First-principles data

crystal & space group & system & theory & cell volume per atom [Å3/atom] & experiment \\
\hline
Mg$_{5}$Se$_{3}$S$_{2}$ & C2/m & - & r2SCAN+rVV10 & 19.1 & - \\
NiTa$_{2}$O$_{4}$Se$_{2}$ & P$\bar{1}$ & - & r2SCAN+rVV10 & 15.7 & - \\
Pd$_{4}$Co$_{13}$B$_{2}$ & Cmmm & - & DFT-r2SCAN & 11.5 & - \\
W$_{3}$Ge$_{2}$ & I4/mmm & - & DFT-r2SCAN & 15.3 & - \\
Sn$_{2}$CoO$_{2}$F$_{3}$ & P2$_{1}$/c & - & r2SCAN+U+rVV10 & 14.2 & - \\
NiBSb$_{2}$ & P2$_{1}$/c & - & r2SCAN+rVV10 & 18.4 & - \\
Sn$_{4}$FeMn & P4/nbm & - & DFT-r2SCAN & 20.1 & - \\
BiB$_{4}$N$_{4}$ & P$\bar{3}$ & - & vdW-DF3-opt2 & 12.2 & - \\
Al$_{2}$CaTe$_{4}$ & P4/nbm & - & r2SCAN+rVV10 & 31.3 & - \\
La2MoO6 & C2/c & no spin & DFT-r2SCAN & 13.6 & La2MoO6 (I-42m): volume = 14.85 Å³/atom (diffraction) \\
NbPTe$_{3}$Se & P2 & - & r2SCAN+rVV10 & 25.6 & - \\
RuW$_{2}$Si$_{3}$ & P2$_{1}$ & - & DFT-r2SCAN & 13.9 & - \\